rhombohedral PbSnSe$_2$ in #160 was studied in DFT (LDA) (remark: without LO-TO splitting), where its highest zone-center phonon frequency equals 165 cm⁻¹.
Within DFT (LDA), rhombohedral Ge$_3$Sn$_5$ in #160 is found to have a formation energy of 0.08 eV per atom.
Within HSE12s, B2 Ba1 Mg1 O5 in C2 (+1% biaxial strain in the (100) plane) (remark: without LO-TO splitting) is found to have a highest zone-center phonon frequency of 1421 cm⁻¹.
Within DFT-PBEsol, MgCd2ZnS4 in Pm is found to have a static dielectric constant of 8.6.
tetragonal MgZnTe$_2$ in #115 (-2.25% biaxial strain in the (001) plane) was studied in DFT (LDA), where its calculated smallest direct gap equals 1.664 eV.
orthorhombic Co$_4$HfNbSi$_4$ in #65 was studied in DFT-r2SCAN, where its resistivity at 300 K equals 15.1 μΩ cm.
Within SevenNet-0 (machine-learned potential), tetragonal TiPt$_2$Cu in #139 is found to have a shear modulus (Hill average) of 42.92 GPa, a Young's modulus (Hill average) of 120.0 GPa, an elastic constant C11 of 258.5 GPa, an elastic constant C12 of 186.2 GPa, an elastic constant C13 of 161.6 GPa and an elastic constant C33 of 241.6 GPa.
tetragonal LaGe$_2$TaO$_8$ in #119 was studied in DFT-PBEsol, where its elastic constant C33 equals 413.2 GPa, its elastic constant C44 equals 54.34 GPa, its Poisson's ratio (Hill average) equals 0.338, its longitudinal speed of sound in a polycrystal equals 6.417 km/s, its transverse speed of sound in a polycrystal equals 3.172 km/s and its elastic Debye temperature equals 455.4 K.
monoclinic Sc$_3$Bi$_2$Te in #12 was studied in r²SCAN+SOC, where its density of states within about 0.4 eV of the Fermi level equals 0.508 states/eV per atom.
Within DFT-r2SCAN, tetragonal Cs$_2$IrClBr$_5$ in #107 (remark: without LO-TO splitting) is found to have a highest zone-center phonon frequency of 283 cm⁻¹.
monoclinic BeCdGeO$_2$S$_2$ in C2, monoclinic was studied in DFT-r2SCAN, where its mean distance from O to its 2 nearest neighbours equals 1.685 Å and its mean distance from S to its 2 nearest neighbours equals 2.167 Å.
pyrochlore scandium disilicate in #227 (at 4 GPa) was studied in GLLB-SC, where its calculated smallest direct gap equals 7.019 eV.
delafossite copper aluminum oxide in #166 (+3% biaxial strain in the (10-10) plane) was studied in r²SCAN+rVV10, where its volume equals 10.3 Å³ per atom. In the lab, unstrained CuAlO2 (R-3m) shows a volume of 10.04 Å³/atom (diffraction).
Within r²SCAN+D3(BJ), trigonal Sn$_4$ZrS$_4$Se$_6$ in #156 (remark: without LO-TO splitting) is found to have a highest zone-center phonon frequency of 331 cm⁻¹.
Within DFT-PBEsol, Hg2InAlCl4 in Cm is found to have a lowest optical phonon at the zone centre (negative if imaginary) of 13.96 cm⁻¹.
monoclinic Pb$_4$Se$_2$STe in #8 (-1% uniaxial strain along [001]) was studied in DFT-HSE06 (remark: without LO-TO splitting), where its highest zone-center phonon frequency equals 171 cm⁻¹.
Within DFT-HSE06, CuSnF6 in P-1 (-4.5% uniaxial strain along [010], other dimensions held) is found to have a lowest optical phonon at the zone centre (negative if imaginary) of 95.38 cm⁻¹.
monoclinic BeMg$_3$Te$_4$ in #8 (-1.5% uniaxial strain along [010]) was studied in DFT-PBEsol, where its energy relative to the unstrained cell equals 0.949 meV/atom and its uniaxial stress, positive in tension equals -0.679 GPa.
Within WC, orthorhombic SnSi$_3$ in #59 (-1.5% uniaxial strain along [010]) is found to have a volume of 23.4 Å³ per atom.
cubic Ba$_2$ZrTiO$_6$ in #225 was studied in DFT-HSE06, where its calculated band gap equals 3.82 eV. In experiments on Ba2ZrTiO6 (alloy, Pm-3m), the band gap is 3.3 eV (diffuse reflectance).
Within GFN1-xTB (tight binding), zinc blende beryllium telluride (+1.2% biaxial strain in the (110) plane) is found to have an energy relative to the unstrained cell of 3.779 meV/atom and a mean in-plane stress, positive in tension of 2.329 GPa.
hexagonal barium zinc oxysulfide (BaZnOS) in #186 was studied in DD-r²SCANH+SOC, where its calculated band gap equals 4.40 eV. When BaZnOS (orthorhombic) is measured, the band gap is 3.9 eV.
Within DFT-PBEsol, GaAl2BP4 in R3m (+1.2% biaxial strain in the (0001) plane) is found to have a calculated band gap of 0.85 eV.
Within DFT-r2SCAN, Cs2Mg2PBi in P4mm is found to have a volume of 33.6 Å³ per atom.
Bi2WO6 in Aea2 (-0.75% uniaxial strain along [010]) was studied in PET-MAD-S 1.6 (machine-learned potential), where its volume equals 13.9 Å³ per atom. In experiments on unstrained Bi2WO6 (Pca21), the volume is 13.53 Å³/atom (296 K, diffraction).
rhombohedral Nb$_2$Mn$_3$Sn in #166 (on the lattice of Nb2Mn3Ge) was studied in r²SCAN+rVV10, where its net magnetic moment equals 0.72 μB per atom.
triclinic AgGeSiAs$_3$ in #1 was studied in DFT-r2SCAN, where its volume equals 23.1 Å³ per atom.
orthorhombic InGaPSb in #17 was studied in MACE-MPA-0 (machine-learned potential), where its volume equals 28.0 Å³ per atom.
InGa2Al2P5 in I-4m2 was studied in DFT-PBEsol, where its elastic constant C13 equals 61.22 GPa, its elastic constant C33 equals 122.7 GPa, its elastic constant C44 equals 57.61 GPa, its Poisson's ratio (Hill average) equals 0.268, its Vickers hardness (empirical estimate) equals 6.775 GPa and its longitudinal speed of sound in a polycrystal equals 6.249 km/s.
orthorhombic TaW$_2$Mo in #71 (at 4 GPa) was studied in r²SCAN+D3(BJ)-ATM+SOC, where its density of states within about 0.2 eV of the Fermi level equals 0.360 states/eV per atom and its mean Fermi velocity equals 7.673 10⁵ m/s.
Within DFT-HSE06, tetragonal Cs$_2$SnClBr$_5$ in #107 (on the lattice of Cs2GeClBr5) is found to have a calculated smallest direct gap of 2.711 eV.
Within DFT-PBEsol, orthorhombic AlGaCO in #25 is found to have a volume of 11.6 Å³ per atom.